| compound | symmetry | case | theory | remark | result | measured |
|---|---|---|---|---|---|---|
| HfSnPtS6 | P3m1 | - | DFT-LDA | - | hole effective mass (harmonic mean over directions) 1.336 m0 | - |
| Co4Al3Ge | P4/mmm | -2% biaxial strain in the (001) plane | GGA-PBEsol | - | mean atomic volume 11 A^3/atom | - |
| NaHHfF6 | P1 | - | GGA-PBEsol | - | VRH shear modulus G 9.85 GPa; E_Hill 24.49 GPa; Poisson's ratio (Hill) 0.244; longitudinal wave speed cL in a polycrystal 2.615 km/s; polycrystalline transverse sound velocity 1.522 km/s | - |
| NiTiAl2 | P3m1 | - | GGA-PBEsol | - | resistivity ρ at 300 K 111 μΩ·cm | - |
| KTlSn2Br6 | R3 | - | vdW-DF-cx | doubtful: it relaxed to a cell whose proportions differ from the given one's by over 8% | mean atomic volume 36 A^3/atom | - |
| Au2Al3 | P-3m1 | - | PET-MAD-S 1.6 (machine-learned potential) | without LO-TO splitting | highest phonon wavenumber at q = 0 (without LO–TO splitting) 277 1/cm | - |
| Cd2PbS2Te | I-4m2 | - | SevenNet-l3i5 (machine-learned potential) | doubtful: the cell is unstable against strain in DFT | elastic stiffness constant C11 55.15 GPa; elastic stiffness constant C12 28.27 GPa; elastic stiffness constant C13 36.51 GPa; elastic stiffness constant C33 48.75 GPa; elastic stiffness constant C44 -10.53 GPa | - |
| base-centered orthorhombic (BCO) NiTi | - | -1% biaxial strain in the (001) plane | r2SCAN meta-GGA | - | maximum first-shell bond length around nickel 2.869 Å; out-of-plane strain ε⊥ for the (001) orientation 1.122 % | - |
| ordered Si0.5Ge0.125Sn0.375 | Cm | -1% uniaxial strain along [100] | v2-sregTM | - | electronic density of states near the Fermi level (within about 0.2 eV) 0.023 states/eV per atom | - |
| ordered Cd0.25Zn0.75S0.75Se0.25 | R3m | +4.5% shear strain between [0001] and [11-20] | PET-MAD-S 1.6 (machine-learned potential) | - | lowest ω_opt(Γ) (< 0 if imaginary) 39.11 1/cm | - |
| Sn3As2Se3S3 | P1 | - | PET-OMat-S (machine-learned potential) | - | heat of formation -0.3 eV/atom | - |
| ordered Mg0.4Zn0.6Se0.6Te0.4 | R3m | - | GGA-PBEsol | - | heat of formation -0.7 eV/atom | - |
| delafossite PdCoO2 | R-3m | - | HISS | without LO-TO splitting | highest phonon wavenumber at q = 0 (without LO–TO splitting) 791 1/cm | highest zone-centre phonon 730 cm⁻¹ (delafossite, single crystal) |
| 3R-niobium diselenide | R3m | -1.5% uniaxial strain along [11-20], other dimensions held | GFN1-xTB (tight binding) | doubtful: it relaxed to a cell whose proportions differ from the given one's by over 8% | lowest ω_opt(Γ) (< 0 if imaginary) 98.48 1/cm | - |
| TlNbOBr4 | C2 | at 4 GPa | r2SCAN+rVV10 | - | mean atomic volume 24 A^3/atom | - |
| GeSiCSn | Cc | - | PET-MAD-S 1.6+D3(BJ) (machine-learned potential) | without LO-TO splitting | highest phonon wavenumber at q = 0 (without LO–TO splitting) 720 1/cm | - |
| Al4InP3Se3 | Pmm2 | on the lattice of Al4GaP3Se3 | GGA-PBEsol | without LO-TO splitting | highest phonon wavenumber at q = 0 (without LO–TO splitting) 472 1/cm | - |
| Ti2Sn | P63/mmc | +1.5% biaxial strain in the (0001) plane | r2SCAN meta-GGA | - | mean atomic volume 19 A^3/atom | unstrained Ti2Sn (P63/mmc): volume 17.81 Å³/atom (diffraction) |
| La2CoSn | R3m | - | r2SCAN+SOC | - | mean atomic volume 26 A^3/atom | - |
| Mg3SnSe4 | I-42m | - | GGA-PBEsol | - | elastic stiffness constant C44 -4.78 GPa | - |
| Fr2ZnF5 | P4/mmm | - | GGA-PBEsol | - | lowest ω_opt(Γ) (< 0 if imaginary) 41.00 1/cm | - |
| Ba2Br5 | Ibam | -2.25% biaxial strain in the (001) plane | HSE06 hybrid DFT | - | mean atomic volume 32 A^3/atom | - |
| Si7C | Pmm2 | - | LAK | - | mean atomic volume 18 A^3/atom | - |
| BaPd4O8 | R-3m | on the lattice of BaNi4O8 | HSE06 hybrid DFT | doubtful: a missing or small moment may come from starting with too little spin, or none | electronic density of states near the Fermi level (within about 0.4 eV) 0.400 states/eV per atom | - |